## Ti4C3Sb in No. 166
DFT-PBEsol results
E_f: -0.83 eV atom⁻¹

## Sc4C3 in No. 220, biaxially strained by -1.6% in the (110) plane
r2SCANh results
theoretical direct gap E_g,dir: 0.962 eV

## ordered Sc0.4In0.4Al0.2N in No. 166, ordered, space group R-3m, 25% unlike pairs
DFT-PBEsol results
cell volume per atom: 11.2 Å³ per atom

## alpha-SnSe, -0.75% axial strain in the [001] direction
vdW-DF-C09 results
directionally averaged hole effective mass (harmonic mean): 0.307 m0
experiment: unstrained SnSe (orthorhombic, distorted NaCl, Pnma): hole mass = 0.15 m_e

## ordered NaIn0.5Ga0.5Se2 in No. 82
DFT-PBEsol results
Debye characteristic temperature from elastic data: 151.1 K

## CrPtPd6 in P4/mmm
DFT-PBEsol results
bulk elastic modulus: 204 GPa

## Zr3O in R-3c, +3% biaxial strain in the (11-20) plane
vdW-DF2 results
cell volume per atom: 19.6 Å³ per atom
experiment: unstrained Zr3O (R-3c): volume = 17.83 Å³/atom (diffraction)

## TaP in No. 109, uniaxially strained by +2% along [001], zero transverse strain
DFT-HSE06 results
strain energy: 6.411 meV/atom
applied uniaxial stress (σ > 0 for tension): 6.472 GPa

## CsNa2SbSe4 in No. 121
PBEsol+D3(BJ) results
electron effective mass: 0.38 m0

## Ti2FeGa in F-43m, on the lattice of Mn2FeGa
DFT-PBEsol results
remark: doubtful
net spin moment: 0.00 μB/atom

## C5H5NO3 in No. 2
optPBE-vdW results
remark: doubtful: it includes the strain energy of another functional's geometry
E_f: -0.41 eV atom⁻¹

## inverse perovskite Ti3InN
RPA@r2SCAN results
E_f: -0.88 eV atom⁻¹

## RhCu5 in P-3m1
WC results
density of electronic states g(E) within roughly 0.2 eV on either side of the Fermi level: 0.544 states/eV per atom

## Y2MnNi4As3 in No. 115
MACE-MPA-0 (machine-learned potential) results
min. optical phonon freq. at Γ (imag. as negative): 63.52 cm^-1

## Zr3Bi2Sb in No. 63, -4.5% axial strain in the [010] direction
PET-MAD-S 1.6 (machine-learned potential) results
cell volume per atom: 24.2 Å³ per atom

## alpha-oxygen (O)
HSE06+D3 results
minimum distance from O to its nearest neighbors: 1.209 Å
distance from oxygen to the furthest atom in its first coordination sphere: 1.209 Å

## Pt3Cu2 in No. 166
DFT-HSE06 results
cell volume per atom: 14.0 Å³ per atom

## ordered YP0.25Sb0.75 in No. 65
SCAN+rVV10 results
density of electronic states g(E) within roughly 0.2 eV on either side of the Fermi level: 0.118 states/eV per atom

## SrPtPb in No. 198, biaxially strained by +3% in the (001) plane
PET-OMAD-S (machine-learned potential) results
strain energy: 11.19 meV/atom
average in-plane stress (σ_xx + σ_yy)/2 (tensile > 0): 1.896 GPa

## Co3Ni3Ru2 in No. 47
PET-OMat-S (machine-learned potential) results
remark: without LO-TO splitting
ω_max(Γ): 249 cm^-1

## Li5RhO4 in No. 12
DFT (LDA) results
E_f: -1.87 eV atom⁻¹

## Ti in No. 223
DFT-r2SCAN results
net spin moment: 0.92 μB/atom

## LaErCu2Si2 in No. 164
SevenNet-0 (machine-learned potential) results
cell volume per atom: 19.7 Å³ per atom

## Ge5STe4 in Imm2
vdW-DF3-opt1 results
theoretical direct gap E_g,dir: 0.480 eV